Relaxed structures from a DFT study of Ag on Sb's site in Sb2Te3 (R-3m)

They can include metastable forms and reference structures, such as a clean host or a free molecule. Learned potentials proposed many of the starting structures, and made any amorphous part.

A periodic cell (AgSb19Te30, charge -2), relaxed in r2SCAN+rVV10:
50
Lattice="10.7161 -3.7122 0 -4.2864 2.4748 -10.3073 0 14.8487 0" pbc="T T T"
Te 4.238 2.437 -10.29
Te 0.052 2.453 -10.295
Sb -2.174 8.665 -8.355
Sb 2.128 8.678 -8.361
Sb 6.431 8.656 -8.382
Sb -2.086 16.038 -8.361
Sb 6.424 1.197 -8.268
Sb 0.038 4.929 -8.309
Sb 4.234 4.928 -8.326
Sb 0.004 12.419 -8.348
Sb 4.308 12.399 -8.339
Ag 2.159 1.188 -8.041
Te 4.32 -0.026 -6.668
Te 2.116 3.71 -6.705
Te 4.252 7.438 -6.672
Te 6.417 11.129 -6.677
Te -2.186 11.16 -6.661
Te -0.052 14.827 -6.698
Te -2.125 3.708 -6.617
Te 6.393 3.727 -6.617
Te -0.027 7.454 -6.642
Te 2.122 11.182 -6.643
Te 6.46 -1.247 -3.713
Te 8.591 2.447 -3.683
Te 0.031 2.478 -3.665
Te 4.322 2.451 -3.668
Te 2.152 6.169 -3.682
Te 6.425 6.185 -3.697
Te 0.007 9.896 -3.714
Te 4.307 9.912 -3.686
Te 8.583 9.921 -3.695
Te 2.162 13.642 -3.692
Sb 8.612 -2.447 -1.996
Sb 6.461 1.234 -1.962
Sb 4.269 4.973 -1.995
Sb 8.525 4.97 -2.031
Sb 2.11 8.615 -2.009
Sb -0.001 12.402 -2.008
Sb 4.306 12.385 -2.017
Sb 2.236 1.22 -1.878
Sb -0.069 4.878 -1.885
Sb 6.441 8.781 -1.912
Te 0 0.008 -0.026
Te 2.134 3.723 -0.008
Te 6.434 3.719 -0.013
Te -0.012 7.425 -0.029
Te 4.268 7.429 -0.017
Te 8.557 7.432 -0.038
Te 2.139 11.15 -0.028
Te 6.433 11.213 -0.003

A periodic cell (AgSb37Te57, charge -2), relaxed in r2SCAN+rVV10:
95
Lattice="-4.2864 9.8991 -10.3073 -15.0026 3.7122 0 -4.2864 12.3739 10.3073" pbc="T T T"
Sb -17.159 12.374 -8.331
Sb -12.859 12.378 -8.316
Sb -8.571 12.374 -8.327
Te -4.291 7.418 -6.619
Te -15.005 11.146 -6.616
Te -10.715 11.142 -6.615
Te -6.435 11.137 -6.622
Te -17.155 14.847 -6.618
Te -12.868 14.844 -6.613
Te -8.573 14.865 -6.593
Te -10.706 6.188 -3.678
Te -12.846 9.905 -3.675
Te -4.277 9.902 -3.652
Te -10.706 13.604 -3.664
Te -8.566 17.317 -3.686
Te -6.408 6.198 -3.647
Te -17.148 9.917 -3.642
Te -8.546 9.907 -3.649
Te -15.013 13.617 -3.638
Te -6.409 13.595 -3.644
Te -17.14 17.299 -3.632
Te -12.893 17.29 -3.634
Sb -12.864 4.946 -1.988
Sb -8.549 4.956 -1.97
Sb -14.996 8.67 -1.966
Sb -10.69 8.671 -1.973
Sb -12.812 12.382 -1.973
Sb -10.739 16.048 -1.983
Sb -6.438 16.075 -1.97
Sb -12.873 19.744 -1.991
Sb -17.135 19.797 -1.962
Sb -8.594 19.788 -1.991
Sb -4.275 5.064 -1.86
Sb -6.395 8.678 -1.919
Sb -8.471 12.324 -1.862
Sb -17.133 12.391 -1.922
Sb -15.071 16.03 -1.86
Sb -19.268 16.067 -1.921
Te -10.717 3.704 0.003
Te -6.431 3.701 -0.004
Te -2.136 3.707 0.004
Te -12.854 7.42 0.004
Te -8.572 7.414 0.009
Te -4.287 7.485 0.046
Te -14.999 11.141 0.025
Te -10.711 11.132 0.004
Te -6.377 11.102 0.038
Te -12.836 14.836 0.021
Te -8.562 14.848 0.009
Te -19.284 18.559 0.028
Te -14.987 18.559 0.027
Te -10.718 18.553 0.018
Te -21.427 22.271 0.014
Te -17.141 22.269 0.016
Te -12.852 22.279 0.014
Te -8.57 22.266 0.005
Te -17.206 14.807 0.06
Sb -15.007 6.181 1.979
Sb -10.712 6.177 1.983
Sb -6.426 6.224 2.04
Sb -17.126 9.943 2.032
Sb -12.844 9.887 1.982
Sb -8.522 9.862 2.038
Sb -15.033 13.568 2.037
Sb -10.695 13.591 1.994
Sb -6.385 13.589 2.038
Sb -17.197 17.294 2.034
Sb -12.884 17.298 1.989
Sb -8.577 17.304 1.988
Sb -19.289 21.043 1.981
Sb -15.01 21.022 1.989
Sb -10.725 21.017 1.971
Ag -4.27 9.866 2.358
Te -10.717 8.648 3.688
Te -6.455 8.632 3.667
Te -14.992 8.65 3.688
Te -17.092 12.345 3.688
Te -8.55 12.343 3.722
Te -12.835 12.363 3.692
Te -19.285 16.107 3.672
Te -15.018 16.069 3.721
Te -10.709 16.069 3.696
Te -6.432 16.086 3.695
Te -17.142 19.804 3.694
Te -12.857 19.79 3.692
Te -14.978 11.117 6.645
Te -10.711 11.117 6.63
Te -6.42 11.119 6.622
Te -17.144 14.836 6.619
Te -12.843 14.843 6.628
Te -8.564 14.865 6.645
Te -19.285 18.583 6.636
Sb -14.992 13.601 8.33
Sb -10.676 13.641 8.326
Sb -6.454 13.633 8.325

The host's own cell (Sb2Te3), relaxed in HSE06 with the lattice held:
5
Lattice="-4.2864 0 0 2.1432 -3.7122 0 -2.1432 1.2374 10.3073" pbc="T T T"
Te 0 0 0
Sb -2.143 -1.237 1.965
Te 0 -2.475 3.641
Te -4.286 0 6.667
Sb -2.143 -1.237 8.343

A periodic cell (AgSb19Te30, charge -2), relaxed in HSE06:
50
Lattice="10.7161 -3.7122 0 -4.2864 2.4748 -10.3073 0 14.8487 0" pbc="T T T"
Sb 6.432 8.647 -8.39
Sb -2.176 8.66 -8.372
Sb 2.128 8.673 -8.374
Sb 0.002 12.419 -8.358
Sb -2.083 16.03 -8.37
Sb 6.427 1.193 -8.283
Sb 0.03 4.93 -8.318
Sb 4.237 4.927 -8.338
Sb 4.317 12.402 -8.346
Ag 2.164 1.192 -8.025
Te 4.354 -0.043 -6.681
Te 2.117 3.754 -6.728
Te 4.256 7.436 -6.717
Te -0.031 7.459 -6.688
Te 6.417 11.122 -6.718
Te -2.184 11.152 -6.702
Te 2.122 11.181 -6.688
Te -0.074 14.805 -6.716
Te -2.132 3.706 -6.646
Te 6.396 3.718 -6.65
Te 6.459 -1.237 -3.68
Te 6.431 6.174 -3.662
Te 0.01 9.894 -3.681
Te 4.305 9.919 -3.652
Te 8.582 9.922 -3.652
Te 2.165 13.63 -3.65
Te 0.014 2.48 -3.62
Te 4.324 2.454 -3.619
Te 8.582 2.45 -3.649
Te 2.153 6.181 -3.641
Sb 8.604 -2.441 -1.982
Sb 6.462 1.235 -1.954
Sb 4.268 4.982 -1.991
Sb 8.526 4.972 -2.022
Sb 2.11 8.613 -1.995
Sb -0.003 12.401 -1.994
Sb 4.312 12.384 -2.004
Sb 2.235 1.222 -1.874
Sb -0.076 4.881 -1.876
Sb 6.437 8.783 -1.902
Te 0.001 0.009 -0.032
Te 4.319 -0.006 -0.002
Te 8.538 -0.016 -0.003
Te 2.135 3.729 -0.025
Te 6.434 3.719 -0.016
Te -0.003 7.425 -0.031
Te 4.27 7.42 -0.019
Te 8.558 7.427 -0.036
Te 2.136 11.149 -0.024
Te 6.431 11.187 -0.015

A periodic cell (AgSb19Te30, charge -1, net moment 1 μB), relaxed in HSE06:
50
Lattice="10.7161 -3.7122 0 -4.2864 2.4748 -10.3073 0 14.8487 0" pbc="T T T"
Te 4.256 2.461 -10.297
Sb -2.183 8.67 -8.359
Sb 2.118 8.679 -8.374
Sb 6.416 8.657 -8.362
Sb -0.005 12.415 -8.352
Sb -2.092 16.045 -8.351
Sb 6.416 1.204 -8.263
Sb 0.021 4.941 -8.304
Sb 4.225 4.933 -8.325
Sb 4.313 12.402 -8.334
Ag 2.177 1.231 -8.018
Te 4.357 -0.042 -6.675
Te 2.11 3.781 -6.704
Te 4.25 7.447 -6.688
Te -0.034 7.467 -6.672
Te 6.413 11.125 -6.688
Te -2.182 11.163 -6.678
Te 2.124 11.193 -6.684
Te -0.055 14.81 -6.724
Te -2.127 3.715 -6.631
Te 6.398 3.738 -6.636
Te 6.45 -1.243 -3.693
Te 8.585 2.452 -3.663
Te 2.144 6.195 -3.659
Te 6.431 6.168 -3.697
Te 0.01 9.9 -3.684
Te 4.299 9.927 -3.673
Te 8.592 9.923 -3.678
Te 2.172 13.645 -3.664
Te 0.014 2.497 -3.634
Te 4.315 2.464 -3.648
Sb 8.608 -2.443 -2.003
Sb 6.459 1.239 -1.977
Sb 4.275 4.977 -2.006
Sb 8.523 4.976 -2.034
Sb 2.116 8.637 -2.002
Sb 0.015 12.418 -2.002
Sb 4.309 12.391 -2.004
Sb 2.229 1.232 -1.882
Sb -0.062 4.899 -1.892
Sb 6.44 8.774 -1.931
Te 0.005 0.029 -0.029
Te 4.314 -0.005 -0.002
Te 2.138 3.746 -0.025
Te 6.428 3.719 -0.023
Te -0.002 7.443 -0.035
Te 4.278 7.425 -0.026
Te 8.56 7.438 -0.043
Te 2.136 11.166 -0.026
Te 6.438 11.168 -0.033

The host's own cell (Sb2Te3), relaxed in DD-RSH-CAM with the lattice held:
5
Lattice="-4.2864 0 0 2.1432 -3.7122 0 -2.1432 1.2374 10.3073" pbc="T T T"
Te 0 0 0
Sb -2.143 -1.237 1.976
Te 0 -2.475 3.671
Te -4.286 0 6.637
Sb -2.143 -1.237 8.331

A periodic cell (AgSb19Te30, charge -2), relaxed in DD-RSH-CAM:
50
Lattice="10.7161 -3.7122 0 -4.2864 2.4748 -10.3073 0 14.8487 0" pbc="T T T"
Sb 6.431 8.648 -8.381
Sb -2.177 8.662 -8.363
Sb 2.127 8.674 -8.365
Sb 0.002 12.418 -8.35
Sb -2.085 16.036 -8.363
Sb 6.427 1.197 -8.276
Sb 0.03 4.931 -8.309
Sb 4.238 4.927 -8.33
Sb 4.312 12.401 -8.339
Ag 2.162 1.194 -8.021
Te 2.115 3.759 -6.689
Te 4.254 7.436 -6.686
Te -0.034 7.461 -6.654
Te 6.417 11.122 -6.688
Te -2.185 11.152 -6.669
Te 2.119 11.18 -6.652
Te -0.08 14.804 -6.679
Te 4.356 -0.042 -6.644
Te -2.135 3.706 -6.61
Te 6.396 3.723 -6.614
Te 6.462 -1.238 -3.717
Te 8.587 2.449 -3.682
Te 0.022 2.481 -3.654
Te 2.15 6.177 -3.675
Te 6.431 6.177 -3.696
Te 0.014 9.894 -3.716
Te 4.307 9.914 -3.686
Te 8.583 9.92 -3.687
Te 2.166 13.633 -3.685
Te 4.327 2.453 -3.65
Sb 8.604 -2.444 -1.992
Sb 6.463 1.233 -1.962
Sb 4.268 4.98 -1.997
Sb 8.53 4.971 -2.029
Sb 2.112 8.614 -2.004
Sb -0.003 12.399 -2.004
Sb 4.31 12.383 -2.014
Sb 2.229 1.223 -1.885
Sb -0.069 4.886 -1.887
Sb 6.438 8.774 -1.912
Te 0.002 0.009 -0.029
Te 4.321 -0.008 -0.003
Te 8.538 -0.018 -0.003
Te 2.136 3.728 -0.021
Te 6.433 3.72 -0.016
Te -0.007 7.423 -0.03
Te 4.27 7.423 -0.016
Te 8.557 7.428 -0.034
Te 2.136 11.147 -0.024
Te 6.433 11.189 -0.019

A periodic cell (AgSb19Te30, charge -1, net moment 1 μB), relaxed in DD-RSH-CAM:
50
Lattice="10.7161 -3.7122 0 -4.2864 2.4748 -10.3073 0 14.8487 0" pbc="T T T"
Te 4.255 2.459 -10.298
Sb -2.184 8.671 -8.351
Sb 2.117 8.68 -8.366
Sb 6.416 8.657 -8.354
Sb 6.415 1.209 -8.257
Sb 0.02 4.943 -8.297
Sb 4.226 4.932 -8.318
Sb -0.006 12.414 -8.345
Sb 4.309 12.402 -8.328
Sb -2.093 16.049 -8.344
Ag 2.174 1.231 -8.012
Te 2.106 3.785 -6.667
Te 4.246 7.447 -6.658
Te 6.412 11.125 -6.658
Te -0.064 14.807 -6.685
Te 4.358 -0.043 -6.638
Te -2.13 3.715 -6.596
Te 6.397 3.741 -6.601
Te -0.037 7.47 -6.64
Te -2.184 11.163 -6.645
Te 2.122 11.191 -6.65
Te 6.454 -1.243 -3.728
Te 0.024 2.498 -3.667
Te 4.317 2.463 -3.677
Te 8.59 2.451 -3.696
Te 2.143 6.192 -3.691
Te 6.431 6.172 -3.728
Te 0.013 9.901 -3.716
Te 4.301 9.923 -3.706
Te 8.594 9.922 -3.714
Te 2.172 13.648 -3.697
Sb 8.609 -2.445 -2.014
Sb 6.46 1.237 -1.984
Sb 4.274 4.976 -2.012
Sb 8.528 4.975 -2.04
Sb 2.118 8.636 -2.01
Sb 0.014 12.416 -2.01
Sb 4.308 12.391 -2.014
Sb 2.224 1.233 -1.892
Sb -0.056 4.904 -1.903
Sb 6.442 8.766 -1.943
Te 0.008 0.028 -0.028
Te 4.316 -0.007 -0.004
Te 2.138 3.745 -0.021
Te 6.427 3.72 -0.023
Te -0.006 7.442 -0.034
Te 4.278 7.428 -0.024
Te 8.561 7.439 -0.042
Te 2.137 11.164 -0.026
Te 6.441 11.172 -0.038
